Simulation summary

| crystal | symmetry | case | method | remark | result | measured |
|---|---|---|---|---|---|---|
| HfO₄Sn | P2/c | -2.4% (010) biaxial strain | DFT-PBE | - | longest distance from Hf to its first shell of neighbours 2.107 Å; strain normal to the (010) plane 2.865 % | - |
| O₆Pb₂SbSc | Fm3̄m | - | DFT-PBEsol | - | volume 13.2 Å³/atom | - |
| HfN₂Ru | P6̄m2 | - | rSCAN | - | computed band gap 0.00 eV | - |
| ordered Ba₀.₅Sr₀.₅HfO₃ | Fm3̄m | +1.6% (110) biaxial strain, out-of-plane dimension fixed | DFT-PBEsol | doubtful | energy relative to the unstrained cell 8.506 meV/atom | - |
| GeSiO4 | Cmmm | +2% uniaxial strain along [010] | PET-MAD-S 1.6 (machine-learned potential) | - | lowest optical phonon at the zone centre (negative if imaginary) 198.1 cm⁻¹ | - |
| γ-copper monobromide | F4̄3m | +2% (111) biaxial strain, out-of-plane dimension fixed | DFT-r2SCAN | - | mean electron mass 0.19 m_e | unstrained CuBr (cubic (Td), F-43m): electron mass 0.25 m_e (single crystal) |
| monostrontium ruthenate (SrRuO₃) | Imma | +3% (001) biaxial strain | DFT-PBEsol | - | longest distance from Sr to its first shell of neighbours 2.582 Å; strain normal to the (001) plane -2.647 % | - |
| Cd₂MgO₆Zn₃ | P3m1 | - | DFT-HSE06 | - | computed smallest direct gap 1.647 eV | - |
| Pb2ZrNbO6 | P4/mmm | -2.4% uniaxial strain along [100] | DFT-PBEsol | - | volume 13.6 Å³/atom | - |
| Ge₂LaO₈Ta | I4̄m2 | - | MACE-MPA-0 (machine-learned potential) | - | elastic constant C44 56.14 GPa | - |
| chromium orthoborate (CrBO₃) | R3̄c | - | PET-OMat-S (machine-learned potential) | without LO-TO splitting | top optical phonon 1221 cm-1 | - |
| B2 AuZn | - | - | BLYP | - | volume 17.6 Å³/atom | volume 16.23 Å³/atom (diffraction) |
| Ba₃HfO₉Ti₂ | Amm2 | under uniaxial strain of +1.2% in the [001] direction | DFT-r2SCAN | doubtful | hole mass (harmonic mean over directions) 1.311 m_e | - |
| CuLaO₄Sc | I4mm | - | CHGNet 0.3.0 (machine-learned potential) | - | lowest optical phonon at the zone centre (negative if imaginary) -211.1 cm⁻¹ | - |
| TaTi3Si4 | Pmmm | - | DFT-PBEsol | - | density 6.230 g/cm³; mean distance to the nearest neighbour 2.585 Å; lattice constant a 3.557 Å; lattice constant b 4.340 Å; lattice constant c 7.543 Å; mean distance from the Ta site to its 12 nearest neighbours 2.768 Å | - |
| Na₆Tl₂Zn | C2/m | - | DFT-PBEsol | - | density of states within about 0.2 eV of the Fermi level 0.406 states/eV per atom | - |